A (110)-oriented surface of tetragonal MgVCo2 (P4/mmm, #123) (6.1 Å thin film) was studied in r2SCAN+rVV10 (remark: doubtful: it includes the strain energy of another functional's geometry), where its surface energy equals 2.36 J/m2.

Within PET-OMAD-S (machine-learned potential), a Be atom occupying a Sn lattice site in hexagonal Ti2Sn (P63/mmc, #194) (1 out of 12) is found to have a substitution energy of 1.18 eV.

monoclinic Rb2TiBr4I2 (C2/m, #12) was studied in PET-OMAD-S (machine-learned potential), where its energy of formation equals -1.49 eV/atom.

Within r2SCAN+D3(BJ)-ATM, a (001)-oriented surface of orthorhombic V2TiO5 (Cmcm, #63) (9.7 Å thin film) (remark: doubtful: it includes the strain energy of another functional's geometry) is found to have a surface energy of 1.34 J/m2.

Within r2SCAN+rVV10, the (100) surface of SrMgPdSi2 (I-4m2) (4.2 Å film) is found to have a work function of 2.77 eV.

Within r2SCAN+rVV10, a neutral C interstitial in tetragonal Sc5CSe4 (I4/m, #87) (pure-element reservoirs, 30-atom supercell) is found to have a defect formation energy of -0.73 eV.

Within DFT (PBEsol), neutral antisite Co on the Ag sublattice in cubic Mo6CoAg (Pm-3, #200) (32-atom simulation cell) is found to have a mean outward shift of the defect site's first shell of neighbours of -0.061 Å and a largest shift of a host atom of 0.062 Å.

Within HSE06 hybrid DFT, orthorhombic AgGaS2 is found to have a calculated widest gap near the Fermi level of 2.369 eV and a calculated gap between filled and empty levels of 2.369 eV. In experiments on AgGaS2 (Pna21), the band gap is 2.7 eV (nanostructure, 295 K, optical absorption).